DFT results

With DFT (PBEsol), we obtain for TiSiC2 (space group No. 186) (on the lattice of TaSiC2) an average nearest-neighbor distance of 1.957 Å and a Ti-site bond length averaged over the 4 nearest neighbours of 2.050 Å. With MACE-MPA-0 (machine-learned potential), we obtain for Zn3O2Te (space group Imm2) an incompressibility of 80 GPa. With DFT (PBEsol), we obtain for HgS (space group No. 186) (+2.25% biaxial strain in the (0001) plane, other dimensions held) a wavenumber of the lowest-lying optical phonon at the Brillouin zone centre (negative if imaginary) of 22.87 cm-1. Calculations on orthorhombic Sb2Se3 (space group Pnma) (+3% biaxial strain in the (100) plane) with r2SCAN+D3(BJ) yield a calculated direct gap E_g,dir of 1.107 eV. Experimentally, unstrained Sb2Se3 (orthorhombic, Pnma) has a smallest direct gap of 1.17 eV (298 K). Calculations on TlGaCl2Br2 (space group C2/m) with rev-vdW-DF2 yield a mean atomic volume of 27.1 Å³ per atom. Calculations on LiAsF6 (space group No. 148) (+2% biaxial strain in the (10-10) plane) with DFT (PBE) yield a lattice parameter c of 13.54 Å, a mass per unit volume of 3.072 g cm⁻³, an average nearest-neighbor distance of 1.810 Å, a min. F–1NN distance of 1.773 Å, a distance from F to its farthest first-shell neighbor of 1.775 Å and an out-of-plane strain ε_⊥ for the (10-10) orientation of -0.723 %. Experimentally, unstrained LiAsF6 (R-3) has a = 5.016, c = 13.028 Å (powder XRD). Calculations on AgAl (space group No. 6) (-1.5% biaxial strain in the (001) plane) with r2SCAN meta-GGA yield a mean atomic volume of 16.2 Å³ per atom. When unstrained AgAl (R-3m) is measured, the volume is 17.18 Å³/atom (diffraction). With SCAN, we obtain for fcc Ta a mean atomic volume of 18.1 Å³ per atom. Measurements on Ta (P-421m) find a volume of 18.34 Å³/atom (diffraction). Calculations on WMo2N3 (space group No. 187) with PET-MAD-S 1.6 (machine-learned potential) yield a wavenumber of the lowest-lying optical phonon at the Brillouin zone centre (negative if imaginary) of 75.87 cm-1. With CHGNet 0.3.0 (machine-learned potential), we obtain for an atomically thin sheet of ordered GeS0.5Se0.5 (+4% uniaxial strain along a shortest lattice vector, other dimensions held) (remark: doubtful: it relaxed to a cell whose proportions differ from the given one's by over 8%) a wavenumber of the lowest-lying optical phonon at the Brillouin zone centre (negative if imaginary) of 44.05 cm-1. With SevenNet-l3i5 (machine-learned potential), we obtain for ordered Mg0.5Cd0.5Te (space group No. 160) a mean atomic volume of 35.5 Å³ per atom. Calculations on CsPbCl2Br (space group No. 123) (-3% uniaxial strain along [100]) with DFT (PBEsol) (remark: without LO-TO splitting) yield a highest optical phonon frequency at Γ of 177 cm-1. Calculations on ScGa2Al2N5 (space group No. 1) with DFT (PBE) yield a hole effective mass (harmonic mean over directions) of 0.571 mₑ and a relative energy vs. C2/m ordering of 11.26 meV atom⁻¹. Calculations on La2Co2AlAs (space group No. 99) (+1% biaxial strain in the (001) plane) with DFT (PBE) yield a cell parameter a of 4.256 Å, a lattice parameter c of 7.036 Å, a mass per unit volume of 6.482 g cm⁻³, an average nearest-neighbor distance of 2.639 Å, a min. As–1NN distance of 2.445 Å and a distance from As to its farthest first-shell neighbor of 2.445 Å. With PBE+D3, we obtain for RbO4I (space group F-43m) a mean atomic volume of 24.1 Å³ per atom. When RbO4I (I41/a) is measured, the volume is 19.04 Å³/atom (diffraction). Calculations on ordered ZnS0.8Se0.2 (space group No. 160) (+0.5% uniaxial strain along [1-100]) with PET-OMat-S (machine-learned potential) yield a mean atomic volume of 20.9 Å³ per atom.